First-principles data

r2SCAN gives monoclinic Cu2NiPt8 (C2/m, No. 12) a number of electrons in occupied 3d states per Ni atom of 8.6, a band center ε_3d − E_F of occupied Ni states of -2.28 eV, a number of electrons in occupied 5d states per Pt atom of 9.0, a band center ε_5d − E_F of occupied Pt states of -3.43 eV, a number of electrons in occupied 3d states per Cu atom of 9.7 and a band center ε_3d − E_F of occupied Cu states of -2.33 eV. r2SCAN+U gives monoclinic AlCo2F8Na (P2/m, No. 10) an electric field gradient V_zz at Na of 1.62 ×10²¹ V/m², a (V_xx − V_yy)/V_zz at the Na site of 0.98, a Na quadrupolar coupling magnitude of 4.06 MHz, a highest pure quadrupole resonance frequency of sodium of 2.33 MHz, an electric field gradient V_zz at Co of 8.36 ×10²¹ V/m² and a (V_xx − V_yy)/V_zz at the Co site of 0.91. r2SCAN gives cubic GeNb6Pt (Pm-3, No. 200) a nearest-neighbour spacing d(Nb–Nb) of 2.57 angstrom, a d_NN(Nb–Pt) of 2.88 angstrom and a d_NN(Nb–Ge) of 2.89 angstrom. r2SCAN predicts that Ca3Ta3MoN8 (R-3m) has a magnetic moment of 0.00 μB per atom. HSE06 predicts that trigonal Cl6GeKTm (P312, No. 149) (remark: 4f levels left out) has a computed band gap of 5.05 eV. r2SCAN predicts that Ba2ErCu3O7 (Pmmm) has a heat of formation of -2.07 eV atom⁻¹. r2SCAN predicts that Bi3O4Cl (C2/c) has a mean net atomic charge of Bi from Bader analysis of 1.91 e, a mean net atomic charge of O from Bader analysis of -1.24 e and a mean net atomic charge of Cl from Bader analysis of -0.79 e. r2SCAN gives orthorhombic H2O2PRb (Pnma, No. 62) a mean atomic volume of 15.9 Å^3/atom. Experiment gives it a volume of 16.05 Å³/atom (298 K, diffraction). r2SCAN predicts that Pa7Tl (Fm-3m) has a number of electrons in occupied 6p states per Tl atom of 1.6 and a band center ε_6p − E_F of occupied Tl states of -1.78 eV. r2SCAN predicts that orthorhombic Ge6Hf5Ti5 (Amm2, No. 38) has a mean net atomic charge of Hf from Bader analysis of 1.13 e, a mean net atomic charge of Ti from Bader analysis of 1.10 e and a mean net atomic charge of Ge from Bader analysis of -1.86 e. r2SCAN+rVV10 gives Tl2HgReCl8 (P-1) a heat of formation of -1.04 eV atom⁻¹. r2SCAN gives Mg3Ag7In2 (I4/mmm) a nearest-neighbour spacing d(Ag–Ag) of 2.85 angstrom, a d_NN(Mg–Ag) of 2.85 angstrom and a d_NN(Ag–In) of 2.89 angstrom. r2SCAN predicts that Ag6Zn2Al (C2/c) has an avg. Bader vol. (Ag) of 18.2 Å³, an avg. Bader vol. (Zn) of 13.6 Å³ and an avg. Bader vol. (Al) of 11.0 Å³. r2SCAN predicts that PbCePa2O8 (I-4m2) has a convex hull distance ΔE_hull of 23 meV/atom, a crystal binding energy relative to isolated atoms of 6.92 eV atom⁻¹, a theoretical density of 9.48 g/cm³ and a spin-orbit-corrected formation energy per atom of -3.380 eV atom⁻¹. HSE06 gives cubic CoCuHfSn (F-43m, No. 216) a computed band gap of 0.00 eV. r2SCAN+rVV10 gives monoclinic As2Rb4S5 (Cm, No. 8) a ΔE(VB1–VB2) of 0.13 eV.